According to PBEsol, ZrIr₂Pt (space group #123) has a heat of formation of -0.85 eV/atom.
At the non-SCC DFTB (tight binding) level, SiO2 (space group P21) (+1.5% shear strain between [100] and [010]) shows a strain-induced change in total energy of 0.267 meV/atom and a tangential stress of 0.412 GPa.
At the WC level, Co₃Cu (space group #187) (under biaxial strain of +1.6% in the (0001) plane) shows an electronic density of states near the Fermi level (within about 0.2 eV) of 0.989 states/eV per atom, an average vF of 2.732 10⁵ m/s, a spin polarization around the Fermi energy of -63.73 % and a largest local spin magnetic moment μ_spin of 1.626 μB.
According to SevenNet-0 (machine-learned potential), VPd₂Au (space group #123) has a lowest ω_opt(Γ) (< 0 if imaginary) of 73.52 cm⁻¹.
At the LDA level, SbS (space group #164) shows a V/N of 23.9 A^3/atom.
According to B1WC, ordered GeSe₀.₅Te₀.₅ (space group #31) (under biaxial strain of +1.2% in the (010) plane) has a calculated minimum direct energy gap of 1.207 eV.
At the MN15 level, ScPS4 (space group P-1) (-2.25% biaxial strain in the (001) plane) shows a calculated minimum direct energy gap of 4.591 eV.
At the r2SCAN+rVV10+SOC level, CoPtNi₂Si₄ (space group #107) (under biaxial strain of -2.4% in the (001) plane) shows a V/N of 11.6 A^3/atom.
According to r²SCAN, Sc₂O₃ (scandium oxide) (space group #61) (+3.6% biaxial strain parallel to (100), zero out-of-plane strain) has a strain-induced change in total energy of 35.63 meV/atom and a mean in-plane normal stress in the tension-positive convention of 12.66 GPa.
At the HSE06+D3 level, ordered Ga₀.₆₂₅Al₀.₃₇₅Se₀.₆₂₅S₀.₃₇₅ (space group #156) (+1.5% strain along [11̄00], no Poisson relaxation) shows an avg. NN distance rNN of 2.407 Å, a shortest Ga–X distance (X in the first shell) of 2.361 Å and a distance from Ga to its farthest first-shell neighbor of 2.497 Å.
According to SevenNet-0+D3(BJ) (machine-learned potential), ordered Cs₁.₅Rb₀.₅Se (space group #72) has a bulk modulus B of 14 GPa.
At the BLYP level, BaLa5S8 (space group I-4) shows a calculated Eg of 0.00 eV.
At the r²SCAN level, Y₆P₃As₂Bi (space group #12) shows a ⟨d⟩ from the Y site to its 6 NNs of 2.919 Å.
At the PBEsol level, ScRhGe (space group #189) (+1.6% strain applied along the [112̄0] axis) shows a V/N of 16.2 A^3/atom.
At the PET-OMat-S (machine-learned potential) level, Co3Ni4Pd (space group P2/m) shows a V/N of 11.4 A^3/atom.
According to LDA, CrCo₅ (space group #189) (remark: doubtful) has a net magnetic moment μ of 0.59 Bohr magnetons per atom.
At the PBEsol level, Sc₃Se₂S₂ (space group #12) (-1% strain applied along the [010] axis) shows a V/N of 21.4 A^3/atom.
At the r²SCAN level, FeCo₂B (space group #62) (under biaxial strain of -1.2% in the (010) plane) shows a unit cell dimension a of 5.201 Å, a unit-cell parameter b of 6.587 Å, a c-axis length of 4.387 Å, a density of 8.155 g/cm³, an avg. NN distance rNN of 2.043 Å and a shortest Fe–X distance (X in the first shell) of 2.119 Å.
Measurements on CdTiO3 (Pnma) find a band gap of 2.8 eV (powder, diffuse reflectance). According to HSE06, CdTiO₃ (cadmium titanate) (space group #62) has a calculated Eg of 3.70 eV.
According to PBEsol, Na₄UO₅ (space group #87) (+2.25% strain along [001], no Poisson relaxation) has a strain-induced change in total energy of 3.366 meV/atom and a uniaxial stress σ (positive in tension) of 3.499 GPa.
At the PET-OMAD-S+D3(BJ) (machine-learned potential) level, Al₂Se₃S₂ (space group #8) (+2% strain along [010], no Poisson relaxation) shows a strain-induced change in total energy of 3.090 meV/atom and a uniaxial stress σ (positive in tension) of 2.308 GPa.
In the lab, Cs2GeF6 (Fm-3m) shows a highest zone-centre phonon of 614 cm⁻¹ (powder, Raman). At the PBEsol level, Cs₂GeF₆ (cesium hexafluorogermanate) (space group #225) (remark: without LO-TO splitting) shows a highest phonon wavenumber at q = 0 (without LO–TO splitting) of 573 cm⁻¹.
According to PBEsol+DMFT, MgVO₃ (space group #63) (-3% biaxial strain parallel to (010), zero out-of-plane strain) has a maximum dynamically screened moment of a d shell in the paramagnetic state of 1.005 μB and a maximum short-time (τ = 0) d-shell moment of 1.584 μB.
At the MACE-MPA-0+D3(BJ) (machine-learned potential) level, ordered GaTe₀.₅Se₀.₅ (space group #187) shows a bulk modulus B of 31 GPa.